PbSnF4 in C2221 by DFT (PBEsol) -> calculated bandgap 3.12 eV; vs experiment: PbSnF4 (fluorite, Fm-3m): band gap = 3.5 eV (quenched to room temperature)
Ni₂SiAl in P4/mmm by DFT (PBE) -> calculated bandgap 0.00 eV
aluminum antimonide (AlSb) by hybrid DFT (HSE06) -> calculated bandgap 1.74 eV; vs experiment: band gap = 1.65 eV (zincblende)
RuAl2 in I4/mmm, +1% biaxial strain in the (001) plane, other dimensions held by DFT (PBEsol) -> calculated bandgap 0.00 eV; vs experiment: unstrained RuAl2 (Fddd): band gap = 0.3 eV (polycrystal, 95% dense, Arrhenius fit of resistivity above 500 K)
TaWCrC in P-3m1 by DFT (PBE) -> calculated bandgap 0.00 eV
Ba₂ZrTiO₆ in P4/mmm by GW (G0W0 from PBE) -> calculated bandgap 3.09 eV; vs experiment: Ba2ZrTiO6 (alloy, Pm-3m): band gap = 3.3 eV (diffuse reflectance)
CoFe in R3̄m by WC -> calculated bandgap 0.00 eV; vs experiment: CoFe (phase not stated): band gap = 0 eV (metallic, no gap)
Li2CrO4 in Cmcm by DFT (r2SCAN) -> calculated bandgap 2.54 eV
ordered GaTe₀.₅Se₀.₅ in R3m by GW (G0W0 from PBEsol) -> calculated bandgap 0.62 eV; vs experiment: GaTe0.5Se0.5 (alloy, monoclinic, C2/m): band gap = 1.8 eV (nanostructure, photoluminescence)
CaAgCoAs₂ in I4̄m2, (001) plane strained biaxially by -1.5% by DFT (PBE) -> calculated bandgap 0.00 eV
GdCo₂ in F4̄3m by DFT (PBEsol) -> calculated bandgap 0.00 eV
WAl in Cmmm by r2SCAN+rVV10 -> calculated bandgap 0.00 eV
ordered In₀.₂₅Al₀.₇₅N in P3m1, at 5 GPa by GW (G0W0 from PBE) -> calculated bandgap 2.68 eV
W2SSe3 in P3m1, -0.5% uniaxial strain along [1-100] by GFN1-xTB (tight binding) -> calculated bandgap 1.40 eV
TaW2PtSe8 in P-6m2 by DFT-LDA -> calculated bandgap 0.00 eV
Sr₂HfZrO₆ in Pmna by PBE0@PBE -> calculated bandgap 6.28 eV